| Compound | Symmetry | Case | Method | Remark | Result | experiment |
|---|---|---|---|---|---|---|
| BaBi2F12 | P-1 | 2D sheet, 1 monolayer | HSE06+D3(BJ) | - | electron affinity χ 7.1 eV | - |
| La3Pd4Zn4 | C2/m | lithium atom occupying a palladium lattice site (LiPd) (next to 3 La and 6 Zn), 1 out of 12 | BLYP | doubtful: it includes the strain energy of another functional's geometry | energy of substitution 1.4 eV | - |
| beta-GaSe | P63/mmc | B substituting for Se, 1 in 16 | r2SCAN+D3(BJ) | doubtful: the moment doesn't fit the electron count, so bands are partly filled on this k-mesh | total magnetization of the cell 0.829 μB; largest single-site spin moment (m_max) 0.075 μB | - |
| Co2FeSi | Pm-3m | - | GGA-PBEsol | - | magnetic moment per atom 1.2 μB per atom | Co2FeSi (L2_1 Heusler, Fm-3m): saturation moment per atom 1.492 μB (5 K, SQUID magnetometry) |
| BaSrPt(11-20) surface | P3m1 | 4.4 Å slab | HSE | doubtful: it includes the strain energy of another functional's geometry | specific surface energy 0.5 J/m² | - |
| Hf3ZrTiSe10 | Cm | 2D sheet, 1 monolayer | rVV10 | - | electron affinity χ 5.4 eV | - |
| BaScAuTe3(1 1 0) surface | Cmcm | 12.5 Å slab | GGA-PBEsol | doubtful: the cells may differ in a second way, such as a distortion that only some of them made, so their differences needn't come from the stated change | E_vac − E_VBM 4.8 eV | - |
| VNi8 | I4/mmm | - | GGA-PBEsol | - | V/N 11 Å³/atom | - |
| Ta2VRu5 | Pbam | - | PET-OMat-S (machine-learned potential) | - | lowest q = 0 optical phonon frequency ν_opt (minus sign if imaginary) 63.31 cm⁻¹ | - |
| ZrCoNiSn | F-43m | - | r²SCAN | - | V/N 15 Å³/atom | - |
| chalcopyrite ZnSiP2 | - | - | DSH | - | calculated largest energy gap near the Fermi level 1.953 eV; calculated HOMO-LUMO gap 1.953 eV | band gap 2.17 eV (chalcopyrite) |
| Ba4Zn4P2BiSbO2 | P1 | - | LDA | doubtful: the gap is so narrow that the bands may be inverted | CBM effective mass 0.21 m0 | - |
| In4Ga4PSb7 | Pm | - | HSEsol | - | calculated largest energy gap near the Fermi level 0.280 eV; calculated HOMO-LUMO gap 0.280 eV | - |
| TiSiNbGe3 | C2 | - | rev-vdW-DF2 | doubtful: it includes the strain energy of another functional's geometry | E_f -0.3 eV per atom | - |
| Pd2Au2Ag3(1 0 0) surface | C2/m | 8.8 Å slab | HSE | doubtful | WF 4.4 eV | - |
| Pd13Al9 | P-3m1 | indium atom occupying an aluminum lattice site (InAl) (site 1 of 3), 1 out of 18 | r²SCAN | - | DOS within ~0.4 eV of EF 0.299 states/eV per atom | - |
| BiF2Cl(0 0 1) surface | Cmcm | 14.3 Å slab | optB86b-vdW | - | electron affinity χ 4.9 eV | - |
| Na3NpO4 | Fmmm | N substituting for O (site 2 of 3), 1 in 16 | GGA-PBEsol | - | total magnetization of the cell 7 μB; largest single-site spin moment (m_max) 1.624 μB | - |
| CsThS2F(0 1 0) surface | P21/m | 8.4 Å slab | HSE | - | E_vac − E_VBM 5.2 eV | - |
| Pt4AuZn10 | C2/m | neutral Au-on-Pt antisite (site 2 of 2), 45-atom cell | SG4 | - | DOS within ~0.4 eV of EF 0.331 states/eV per atom | - |
| Mo3Zn2N | P4132 | (001) surface, 8.4 Å film | vdW-DF-C09 | doubtful: it includes the strain energy of another functional's geometry | specific surface energy 3.1 J/m² | - |
| NbWMoS6 | P3m1 | neutral niobium antisite on the molybdenum site (NbMo), 36-atom host supercell, chemical potentials taken from the elemental phases | rev-vdW-DF2 | doubtful: it includes the strain energy of another functional's geometry | energy of formation -0.6 eV | - |
| MoPtNi4 | F-43m | - | HISS | - | DOS within ~0.4 eV of EF 0.602 states/eV per atom | - |
| Bi2Ge3O9 | P63/m | P substituting for O (next to 1 Ge), 1 in 18 | HSE | doubtful | calculated largest energy gap near the Fermi level 1.918 eV | - |
| KHSe3(1 0 0) surface | P-1 | 6.3 Å slab | HISS | - | calculated energy gap 2.4 eV | - |
| MnPd2Ga | P4/mmm | neutral gallium antisite on the palladium site (GaPd), supercell size: 32 atoms | r²SCAN | - | DOS within ~0.4 eV of EF 0.438 states/eV per atom; spin polarization near the Fermi level -25.42 %; total magnetization of the cell 33.97 μB; largest single-site spin moment (m_max) 4.056 μB | - |
| CsCuAs | C2/m | (010) surface, 6.2 Å film | LDA | - | specific surface energy 0.7 J/m² | - |
| NbPt2Se3Te3 | Cm | - | HLE17 | - | calculated energy gap 0.0 eV | - |
| Cr2GaO8Rb | C2/m | K substituting for Rb, 1/4 substitution | HISS | - | calculated largest energy gap near the Fermi level 4.377 eV; calculated HOMO-LUMO gap 4.377 eV | - |
| Cu3Au-type TiPt3 | - | - | LDA | - | calculated energy gap 0.0 eV | - |
| gamma′-Ni3Al | Pm-3m | - | PBEsol+DMFT | - | largest local d moment surviving at long times in the paramagnet 0.152 μB; max. d-shell μ_inst 0.998 μB | - |
| Zr2PtGe(1 0 0) surface | P21/m | 10.2 Å slab | HSE | - | DOS within ~0.2 eV of EF 0.471 states/eV per atom | - |